Simulation summary

Formula; Symmetry; Case; Functional; Result; experiment
GeSi9; R3m; -; DFT (PBE); "lattice constant a 3.885 Å; lattice constant c 47.57 Å; density 2.608 g/cm³; mean distance to the nearest neighbour 2.371 Å"; -
IrRu; P4/mmm; -; DFT (PBE); "lattice constant a 2.707 Å; lattice constant c 3.841 Å; density 17.30 g/cm³; mean distance to the nearest neighbour 2.707 Å; shortest distance from Ru to another atom 2.707 Å"; -
BiTl; Pm-3m; at 0.5 GPa; DFT (PBEsol); "lattice constant a 3.872 Å; density 11.83 g/cm³; mean distance to the nearest neighbour 3.353 Å; shortest distance from Bi to its first shell of neighbours 3.353 Å; longest distance from Bi to its first shell of neighbours 3.353 Å; change in volume -1.032 %"; BiTl (CsCl type, Pm-3m) at ambient pressure: a = 3.98 Å
ordered In0.75Ga0.25N; C2/m; +1.6% biaxial strain in the (001) plane; DFT (PBEsol); "lattice constant a 10.34 Å; lattice constant b 4.656 Å; lattice constant c 8.994 Å; density 8.082 g/cm³; mean distance to the nearest neighbour 2.187 Å; shortest distance from Ga to its first shell of neighbours 2.088 Å"; -
In5AlPSb5; Cm; +1% uniaxial strain along [100]; DFT-LDA; "lattice constant a 19.57 Å; lattice constant b 4.442 Å; lattice constant c 8.893 Å; density 5.480 g/cm³; mean distance to the nearest neighbour 2.669 Å; shortest distance from P to its first shell of neighbours 2.556 Å"; -
K5TeCl3; P-62m; -; DFT-LDA; "lattice constant a 9.825 Å; density 1.872 g/cm³; mean distance to the nearest neighbour 2.990 Å"; -
CaCdZnS3; P3m1; -2% biaxial strain in the (0001) plane; DFT (PBE); "lattice constant a 4.061 Å; lattice constant c 10.50 Å; density 3.475 g/cm³; mean distance to the nearest neighbour 2.473 Å; shortest distance from Cd to its first shell of neighbours 2.532 Å; longest distance from Cd to its first shell of neighbours 2.544 Å"; -
α-gallium sesquioxide; R-3c; +1.5% biaxial strain in the (0001) plane; DFT (PBEsol); "lattice constant a 5.080 Å; lattice constant c 13.30 Å; density 6.283 g/cm³; mean distance to the nearest neighbour 1.948 Å; shortest distance from Ga to its first shell of neighbours 1.948 Å; longest distance from Ga to its first shell of neighbours 2.092 Å"; "unstrained Ga2O3 (α (corundum type), R-3c): a = 4.979, c = 13.429 Å (297 K, X-ray diffraction); unstrained Ga2O3 (α, R-3c): density 6.44 g/cm³ (X-ray density)"
ZnMg2O3; P-3m1; -; DFT (PBE); "lattice constant a 3.028 Å; lattice constant c 7.395 Å; density 4.580 g/cm³; mean distance to the nearest neighbour 2.128 Å; shortest distance from Mg to its first shell of neighbours 2.116 Å; longest distance from Mg to its first shell of neighbours 2.134 Å"; -
VNbO5; Cm; +0.8% biaxial strain in the (001) plane; DFT (PBEsol); "lattice constant a 12.40 Å; lattice constant b 3.730 Å; lattice constant c 3.952 Å; density 4.068 g/cm³; mean distance to the nearest neighbour 1.775 Å; shortest distance from Nb to its first shell of neighbours 1.790 Å"; -
GaInPAs; R3m; -; DFT (PBE); "lattice constant a 4.141 Å; lattice constant c 20.29 Å; density 4.802 g/cm³; mean distance to the nearest neighbour 2.461 Å"; -
GaB5N3P3; P-6m2; at 2 GPa; rev-vdW-DF2; "lattice constant a 3.023 Å; lattice constant c 18.91 Å; density 2.871 g/cm³; mean distance to the nearest neighbour 1.749 Å; shortest distance from Ga to its first shell of neighbours 1.745 Å; longest distance from Ga to its first shell of neighbours 1.745 Å"; -
Cd2EuP2; P-3m1; at 6 GPa; DFT (PBEsol); "lattice constant a 4.190 Å; lattice constant c 6.693 Å; density 7.158 g/cm³; mean distance to the nearest neighbour 2.625 Å; mean distance from the Eu site to its 6 nearest neighbours 2.887 Å"; Cd2EuP2 (P-3m1) at ambient pressure: a = 4.324, c = 7.179 Å (powder X-ray diffraction)
GeSi2N4; R3m; at 7.5 GPa; DFT-LDA; "lattice constant a 5.506 Å; lattice constant c 13.56 Å; density 5.172 g/cm³; mean distance to the nearest neighbour 1.820 Å; shortest distance from Ge to its first shell of neighbours 1.824 Å; longest distance from Ge to its first shell of neighbours 1.945 Å"; -
BiSb3Te6; R3m; -0.5% biaxial strain in the (0001) plane; PBE+D3(BJ); "lattice constant a 4.280 Å; lattice constant c 60.20 Å; density 6.991 g/cm³; mean distance to the nearest neighbour 3.044 Å; shortest distance from Bi to its first shell of neighbours 3.055 Å; longest distance from Bi to its first shell of neighbours 3.228 Å"; -
InMo3Te3; P63/m; -1.5% biaxial strain in the (0001) plane; r2SCAN meta-GGA; "lattice constant a 9.473 Å; lattice constant c 4.608 Å; density 7.285 g/cm³; mean distance to the nearest neighbour 2.838 Å; shortest distance from Mo to its first shell of neighbours 2.631 Å; longest distance from Mo to its first shell of neighbours 2.886 Å"; unstrained InMo3Te3 (P63/m): a = 9.38, c = 4.58 Å
chalcopyrite AgGaS2; I-42d; +1% biaxial strain in the (001) plane; DFT-LDA; "lattice constant a 5.646 Å; lattice constant c 10.34 Å; density 4.869 g/cm³; mean distance to the nearest neighbour 2.336 Å; shortest distance from Ga to its first shell of neighbours 2.290 Å; longest distance from Ga to its first shell of neighbours 2.290 Å"; "unstrained AgGaS2 (I-42d): a = 5.742, c = 10.26 Å (single crystal); unstrained AgGaS2 (chalcopyrite, I-42d): density 4.72 g/cm³ (X-ray)"
Pb3Ga7Mn2; C2/c; -; DFT (PBE); "lattice constant a 9.713 Å; lattice constant b 10.16 Å; lattice constant c 9.996 Å; β of the conventional cell 94.20 °"; -
ordered In0.5Ga0.5Te; I222; -1.2% biaxial strain in the (001) plane; DFT (PBEsol); "lattice constant a 6.748 Å; lattice constant b 8.009 Å; lattice constant c 8.230 Å; density 6.567 g/cm³; mean distance to the nearest neighbour 2.851 Å; shortest distance from In to its first shell of neighbours 2.804 Å"; -
Al3As2PO12; C2; -; DFT (PBE); "lattice constant a 8.801 Å; lattice constant b 5.154 Å; lattice constant c 11.36 Å; density 2.925 g/cm³; mean distance to the nearest neighbour 1.667 Å; β of the conventional cell 90.35 °"; -
VNb2O6; P42/mnm; -; PBE+U; "lattice constant a 4.865 Å; lattice constant c 9.227 Å"; -
nickel hexathiohypodiphosphate; C2/m; -1% biaxial strain in the (001) plane; PBE+D3(BJ); "lattice constant a 5.691 Å; lattice constant b 9.861 Å; lattice constant c 6.466 Å; density 3.555 g/cm³; mean distance to the nearest neighbour 2.105 Å; shortest distance from Ni to its first shell of neighbours 2.394 Å"; NiPS3 (monoclinic layered, C2/m): a = 5.815, b = 10.087, c = 6.627 Å (powder XRD, on the paper's own axes)
ZnK6Se4; P63mc; at 1 GPa; r2SCAN meta-GGA; "lattice constant a 10.09 Å; lattice constant c 7.734 Å; density 3.003 g/cm³; mean distance to the nearest neighbour 2.905 Å; shortest distance from Se to its first shell of neighbours 2.511 Å; longest distance from Se to its first shell of neighbours 2.519 Å"; -
Al4CuRh; I422; -; DFT (PBE); "lattice constant a 6.040 Å; lattice constant c 5.058 Å; density 4.938 g/cm³; mean distance to the nearest neighbour 2.569 Å; shortest distance from Rh to its first shell of neighbours 2.529 Å; longest distance from Rh to its first shell of neighbours 2.589 Å"; -
PbAl; R-3m; -; DFT (PBE); "lattice constant a 3.388 Å; lattice constant c 15.51 Å; density 7.569 g/cm³; mean distance to the nearest neighbour 3.241 Å"; -
GaInSc2O6; P-3m1; -1% biaxial strain in the (0001) plane; DFT (PBEsol); "lattice constant a 3.334 Å; lattice constant c 12.48 Å; density 5.119 g/cm³; mean distance to the nearest neighbour 2.054 Å; shortest distance from Ga to its first shell of neighbours 2.130 Å; longest distance from Ga to its first shell of neighbours 2.130 Å"; -
ordered Sn0.25Ge0.75S; C2/m; -; r2SCAN meta-GGA; "lattice constant a 12.87 Å; lattice constant b 3.884 Å; lattice constant c 6.885 Å; density 4.560 g/cm³; mean distance to the nearest neighbour 2.594 Å; β of the conventional cell 100.5 °"; -
Mg2Li; P-3m1; +0.75% uniaxial strain along [11-20]; DFT (PBEsol); "lattice constant a 3.146 Å; lattice constant c 15.13 Å; density 1.415 g/cm³; mean distance to the nearest neighbour 3.076 Å; shortest distance from Li to its first shell of neighbours 3.032 Å; longest distance from Li to its first shell of neighbours 3.171 Å"; -
SeO2; Pmc21; +2% biaxial strain in the (001) plane; PBE+D3(BJ); "lattice constant a 5.256 Å; lattice constant b 4.641 Å; lattice constant c 7.386 Å; density 4.090 g/cm³; mean distance to the nearest neighbour 1.705 Å; shortest distance from Se to its first shell of neighbours 1.636 Å"; unstrained SeO2 (selenolite, tetragonal, P42/mbc): density 4.161 g/cm³ (299 K, X-ray diffraction)
Nb2LiKO6; R32; -; DFT (PBE); "lattice constant a 5.536 Å; lattice constant c 13.88 Å; density 4.434 g/cm³; mean distance to the nearest neighbour 2.091 Å"; -
Cu3Ba2LuO6; P4/mmm; -2.4% biaxial strain in the (001) plane; r2SCAN meta-GGA; "lattice constant a 3.731 Å; lattice constant c 12.20 Å; density 7.201 g/cm³; mean distance to the nearest neighbour 2.032 Å; shortest distance from Ba to its first shell of neighbours 2.704 Å; longest distance from Ba to its first shell of neighbours 2.960 Å"; unstrained Cu3Ba2LuO6 (P4/mmm): a = 3.84, c = 11.841 Å (diffraction)
SnGeGaSb3Te8; Pm; -; PBE+D3(BJ); "lattice constant a 7.253 Å; lattice constant b 4.162 Å; lattice constant c 13.63 Å; density 6.753 g/cm³; mean distance to the nearest neighbour 2.921 Å; β of the conventional cell 100.1 °"; -